According to RPBE+D3, zinc blende cadmium sulphide ((111)-plane biaxial strain: +3%, cell clamped out of plane) (remark: doubtful) has a mean high-frequency relative permittivity of 6.106 and a long-wavelength index of refraction (isotropic average) of 2.471. When unstrained CdS (hawleyite, F-43m) is measured, the refractive index is 2.5 (at 589 nm). When unstrained CdS (zincblende, F-43m) is measured, the electronic permittivity is 5.27.
According to PBEsol, MgZn2O3 (space group P3m1) (at 8 GPa) (remark: doubtful) has a mean high-frequency relative permittivity of 4.220 and a long-wavelength index of refraction (isotropic average) of 2.054.
According to PBE, In2O3 (space group P-3m1) (remark: doubtful) has a mean high-frequency relative permittivity of 6.857 and a long-wavelength index of refraction (isotropic average) of 2.619. In experiments on In2O3 (bixbyite, Ia-3), the electronic permittivity is 4.6. In experiments on In2O3 (cubic, Tl2O3 type, Ia-3), the refractive index is 2.08 (at 589.3 nm).
According to r²SCAN, ScInN2 (space group R-3m) (-1.5% uniaxial strain along [0001]) has a mean high-frequency relative permittivity of 8.057.
At the PBE level, zinc-blende ZnSe (space group F-43m) (-0.5% biaxial strain in the (001) plane) (remark: doubtful) shows a mean high-frequency relative permittivity of 7.466 and a long-wavelength index of refraction (isotropic average) of 2.732. Experiment gives unstrained ZnSe (cubic, F-43m) a refractive index of 2.6 (single crystal, at 633 nm). Experiment gives unstrained ZnSe (zinc blende, F-43m) an electronic permittivity of 5.75.
At the PBEsol level, GaAl2Sb3 (space group Imm2) (remark: doubtful) shows a mean high-frequency relative permittivity of 13.99 and a long-wavelength index of refraction (isotropic average) of 3.740.
At the PBEsol level, CsGaF4 (space group I-4m2) shows a mean high-frequency relative permittivity of 2.102, a long-wavelength index of refraction (isotropic average) of 1.450 and a signed birefringence (n_ε − n_ω) of 0.010.
According to PBEsol, Ge3Si3N8 (space group R3) (keeping the Zr3Si3N8 lattice) (remark: doubtful) has a mean high-frequency relative permittivity of 7.500 and a long-wavelength index of refraction (isotropic average) of 2.739.
At the PBE+D3(BJ) level, Sb2SSeTe (space group R3m) ((0001)-plane biaxial strain: +1.5%, cell clamped out of plane) (remark: doubtful) shows a mean high-frequency relative permittivity of 30.44 and a long-wavelength index of refraction (isotropic average) of 5.518.
At the PBE level, titanium orthosilicate (space group P-6m2) (uniaxially strained by +1% along [11-20]) shows a mean high-frequency relative permittivity of 2.596 and a long-wavelength index of refraction (isotropic average) of 1.611.
At the revPBE level, SnO2 (space group P42/nmc) (remark: doubtful) shows a mean high-frequency relative permittivity of 6.011 and a long-wavelength index of refraction (isotropic average) of 2.452. As measured, SnO2 (P42/mnm) has an electronic permittivity of 4.05 (average over crystal directions) and a refractive index of 2 (mean index).
According to PBE+D3(BJ), lead tetrafluoride (space group I4/mmm) (keeping the SnF4 lattice) has a mean high-frequency relative permittivity of 2.983, a long-wavelength index of refraction (isotropic average) of 1.727 and a lowest zone-center optical phonon frequency (negative if imaginary) of 19.58 cm⁻¹.
At the PBEsol level, Sc3Al2InN6 (space group C2/m) (on the lattice of Sc3Al2GaN6) (remark: doubtful) shows a mean high-frequency relative permittivity of 9.331.
According to PBE, SrCdPF (space group P4/nmm) (keeping the BaCdPF lattice) (remark: doubtful) has a mean high-frequency relative permittivity of 7.752 and a long-wavelength index of refraction (isotropic average) of 2.784.
At the AM05 level, potassium trifluorozincate fluoroperovskite (uniaxially strained by -1.6% along [001]) shows a mean high-frequency relative permittivity of 2.365, a long-wavelength index of refraction (isotropic average) of 1.538 and a signed birefringence (n_ε − n_ω) of -0.001. Measurements on unstrained KZnF3 (Pm-3m) find a refractive index of 1.53 (at 589 nm). Measurements on unstrained KZnF3 (cubic perovskite, Pm-3m) find an electronic permittivity of 2.34.
At the PBE level, cinnabar-type mercuric telluride (remark: doubtful) shows a mean high-frequency relative permittivity of 14.24. In the lab, HgTe (zincblende, F-43m) shows an electronic permittivity of 15.2 (77 K).
According to PBE+D3(BJ), Sn2S3Se (space group P3m1) (under 1 GPa) (remark: doubtful) has a mean high-frequency relative permittivity of 9.717.
At the PBEsol level, Mg3CTe (space group Pm-3m) (-0.8% isotropic strain within the (001) plane) (remark: doubtful) shows a mean high-frequency relative permittivity of 12.03.
According to PBE, perovskite KTO ((001)-plane biaxial strain: +1.6%, cell clamped out of plane) has a mean high-frequency relative permittivity of 5.430, a long-wavelength index of refraction (isotropic average) of 2.330 and a signed birefringence (n_ε − n_ω) of -0.013. Experimentally, unstrained KTaO3 (Pm-3m) has an electronic permittivity of 4.3 (single crystal, infrared reflectivity) and a refractive index of 2.2256 (single crystal, at 633 nm, refractive index at 1539 nm).
At the PBE level, InAl3Sb4 (space group Pmm2) ((100)-plane biaxial strain: -2.25%, cell clamped out of plane) (remark: doubtful) shows a mean high-frequency relative permittivity of 13.29 and a long-wavelength index of refraction (isotropic average) of 3.646.
At the PBE+U level, STO (space group P4mm) shows a mean high-frequency relative permittivity of 5.561, a long-wavelength index of refraction (isotropic average) of 2.358 and a signed birefringence (n_ε − n_ω) of -0.017. Measurements on SrTiO3 (Pm-3m) find a refractive index of 2.49 (average index, visible). Measurements on SrTiO3 (perovskite, Pm-3m) find an electronic permittivity of 5.2. Measurements on SrTiO3 (phase not stated) find a size of the birefringence of 0.0024 (single crystal, fully 18O-substituted, approximate low-temperature maximum, under 1.40 kV/cm along [110], rotating analyzer).
According to PBE+D3(BJ), W3S5Se (space group Cm) (+3% biaxial strain in the (001) plane) (remark: doubtful) has a mean high-frequency relative permittivity of 12.63 and a long-wavelength index of refraction (isotropic average) of 3.554.
According to PBE, 2H-gallium(III) phosphide (+0.75% isotropic strain within the (0001) plane) (remark: doubtful) has a mean high-frequency relative permittivity of 10.45. In experiments on unstrained GaP (F-43m), the electronic permittivity is 9.084 (single crystal).
At the PBEsol level, CuAlTi2O6 (space group R3) (remark: doubtful) shows a mean high-frequency relative permittivity of 9.277 and a long-wavelength index of refraction (isotropic average) of 3.046.